DFT results

Within HSE06 hybrid DFT, ordered Mg0.5Cd0.5Te0.75Se0.25 (space group Cm) is found to have a theoretical band gap of 2.1 eV.

Within HSE06 with spin-orbit coupling, alpha-AuSe is found to have an inversion energy by HSE06 (negative if inverted) of 0.67 eV, a band gap by HSE06 with spin-orbit coupling of 0.00 eV and a topological band gap by HSE06 of 0.00 eV.

Within r²SCANh, ordered LiSn0.5Si0.5S2 (space group I-42m) is found to have an electronic permittivity of 7.11, a lowest optical vibration at Γ of -95 cm⁻¹ and a highest vibration at Γ, with the longitudinal shift of 555 cm⁻¹.

sodium yttrium iridium oxide (NaYIrO4) (space group P2_1/c) was studied in r2SCAN meta-GGA, where its shear modulus equals 47 GPa and its Young's modulus equals 125 GPa.

rubidium erbium oxide (Rb5ErO4) (space group Pmmn) was studied in an optimally tuned hybrid (PBE-based) (remark: 4f levels left out), where its theoretical excess of the least direct gap over the band gap, by the optimally tuned hybrid equals 0.01 eV, its tuned share of exact exchange at short range equals 25.1 % and its spread of the Wannier function that it's tuned on equals 1.48 Å².

A (11-23)-oriented surface of iron zinc indium nitride (Fe6ZnInN2) (space group R-3m) was studied in r2SCAN meta-GGA, where its surface energy equals 1.5 J/m².

Within Boltzmann equation in r²SCAN, α-B2O3 (space group P3121) is found to have a share of the lattice thermal conductivity that is tunnelling between modes at 300 K by the Boltzmann equation in r2SCAN of 4.00 %, a ratio of the best direction's lattice thermal conductivity to the worst's at 300 K by the Boltzmann equation in r2SCAN of 2.19, a lattice thermal conductivity in its worst direction at 300 K by the Boltzmann equation in r2SCAN of 4.97 W/(m K), a mean width of the phonons, as a share of their frequency, at 300 K by the Boltzmann equation in r2SCAN of 1.10 % and a mean lattice thermal conductivity in r2SCAN at 300 K of 8.9 W/(m K). When B2O3 (amorphous) is measured, the thermal conductivity is 0.58 W/(m K) (300 K).

cubic perovskite BaSiO3 (space group Pm-3m) was studied in r2SCAN meta-GGA, where its formation energy equals -2.7 eV per atom. When BaSiO3 (P212121) is measured, the formation enthalpy is -1623.6 kJ/mol (298 K).

ordered NiIn0.2Al0.8 (space group P4/mmm) was studied in r2SCAN meta-GGA, where its bulk modulus equals 166 GPa.

Within r²SCAN+rVV10, calcium lanthanum antimonide (CaLa2Sb2) (space group P4/mbm) is found to have a volume of 32 Å³ per atom.

scandium tungsten carbide (Sc2WC2) (space group C2/c) was studied in r2SCAN meta-GGA, where its volume equals 14 Å³ per atom.

zinc tin oxide (ZnSnO2) (space group C2/m) was studied in HSE06 hybrid DFT, where its free path beyond which half of the heat is carried at 300 K by the Boltzmann equation in HSE06 equals 8.6 nm, its mean lattice thermal conductivity with one isotope of each element at 300 K by the Boltzmann equation in HSE06 equals 2.29 W/(m K), its share of the heat-carrying phonons' scattering that is by four-phonon collisions at 300 K by the Boltzmann equation in HSE06 equals 24.2 % and its lattice thermal conductivity in its best direction at 300 K by the Boltzmann equation in HSE06 equals 4.38 W/(m K).

Within r²SCAN+U, rubidium uranium oxide (RbUO3) (space group Pm-3m) is found to have a free path beyond which half of the heat is carried at 300 K by the Boltzmann equation in r2SCAN+U of 14.3 nm and a share of the heat-carrying phonons' scattering that is by four-phonon collisions at 300 K by the Boltzmann equation in r2SCAN+U of 9.3 %.

yttrium beryllium selenide (Y6BeSe5) (space group C2/m) was studied in DFT (PBEsol), where its phonon-limited resistivity at 300 K along the best direction equals 33.26 μΩ cm, its ratio of the highest to the lowest resistivity by direction equals 1.03, its phonon-limited resistivity at 77 K by Ziman's formula equals 5.32 μΩ cm, its rise of the phonon-limited resistivity with temperature at 300 K equals 0.372 % per K, its Drude lifetime of the electrons at 300 K equals 13.4 fs and its plasma energy in PBEsol equals 3.29 eV.

silver zinc gallium sulfide (AgZn2GaS4) (space group I-42m) was studied in HSE06 hybrid DFT, where its electronic permittivity equals 5.45, its lowest optical vibration at Γ equals 61 cm⁻¹ and its highest vibration at Γ, with the longitudinal shift equals 389 cm⁻¹.

thallium fluoride (Tl3F5) (space group Pnma) was studied in r²SCAN0, where its theoretical band gap equals 4.8 eV.

B33 PtHf(1 1 1) surface was studied in r2SCAN meta-GGA, where its surface energy equals 1.7 J/m².

Y4AsS3 (space group I4/mmm) was studied in r2SCAN meta-GGA, where its resistivity at 300 K of a square wire 8 nm wide in r2SCAN, with any correction for spin-orbit coupling equals 32.8 μΩ cm, its Drude lifetime of the electrons at 300 K equals 7.01 fs, its phonon-limited resistivity at 77 K by Ziman's formula in r2SCAN, with any correction for spin-orbit coupling equals 3.48 μΩ cm, its plasma energy in r2SCAN equals 5.69 eV, its rise of the phonon-limited resistivity with temperature at 300 K in r2SCAN, with any correction for spin-orbit coupling equals 0.361 % per K and its ratio of the highest to the lowest resistivity by direction in r2SCAN, with any correction for spin-orbit coupling equals 1.07.

Na2MgGeTe4 (space group I-42m) was studied in r2SCAN meta-GGA, where its bulk modulus equals 22 GPa.

The (121) surface of Sc3Cu4Si4 (space group Immm) was studied in DFT (PBEsol), where its work function equals 4.3 eV.

Within Boltzmann equation in r²SCAN+U, beta-CrPO4 (remark: without scattering by spins) is found to have a ratio of the best direction's lattice thermal conductivity to the worst's at 300 K by the Boltzmann equation in r2SCAN+U of 1.38, a lattice thermal conductivity in its worst direction at 300 K by the Boltzmann equation in r2SCAN+U of 29.51 W/(m K), a mean lattice thermal conductivity at 300 K by the Boltzmann equation in r2SCAN+U of 33.37 W/(m K) and a mean lattice thermal conductivity in r2SCAN+U at 300 K in grains of 50 nm of 13.8 W/(m K).

Within r²SCAN, Reuss's bound at 300 K, MnP-type MoAs (space group Pnma) is found to have a Reuss bulk modulus at 300 K by r2SCAN of 167.1 GPa.

Within HSE06 hybrid DFT, bismuth magnesium oxide (Bi2Mg4O9) (space group P-3c1) is found to have a lattice thermal conductivity in its best direction at 300 K by the Boltzmann equation in HSE06 of 8.28 W/(m K).

Within HSE06 hybrid DFT, ordered Cd0.75Zn0.25Se (space group P-43m) is found to have a theoretical band gap of 1.7 eV.

NaCuZrS3 (space group Pnma) was studied in r2SCAN meta-GGA, where its formation energy equals -1.4 eV per atom.

Within r2SCAN meta-GGA, HfPdCu (space group I4mm) is found to have a volume of 16 Å³ per atom.

zinc-blende ZnS was studied in r²SCAN+rVV10, where its volume equals 19 Å³ per atom. Measurements on it find a volume of 19.84 Å³/atom (diffraction).

Within DD-RSH-CAM with spin-orbit coupling, β-TaBiO4 is found to have a theoretical band gap of 4.5 eV. In experiments on it, the band gap is 3.06 eV (powder, UV-vis diffuse reflectance).

Within r²SCAN, with independent particles, Fe2MoAl (space group Fm-3m) is found to have a film's extinction coefficient k at 248 nm of 2.53 and a film's refractive index n at 248 nm of 1.57.

NiSb2O4 (space group P4_2/mbc) was studied in r²SCAN+U, where its theoretical Kane energy of the transition across the least direct gap equals 0.00 eV, its theoretical height of the onset of absorption above the band gap equals 0.31 eV, its birefringence at 589 nm equals 0.071 and its refractive index at 589 nm equals 2.36.

Within r2SCAN meta-GGA, a (1 0 1)-oriented surface of zirconium titanium carbide (ZrTiC) (space group C2/m) is found to have a work function of 3.7 eV.

perfluoropentacene (C22F14) (space group P21/c) was studied in r²SCAN+D4, where its density equals 2.28 g/cm³ and its energy above competing phases equals 307 meV/atom.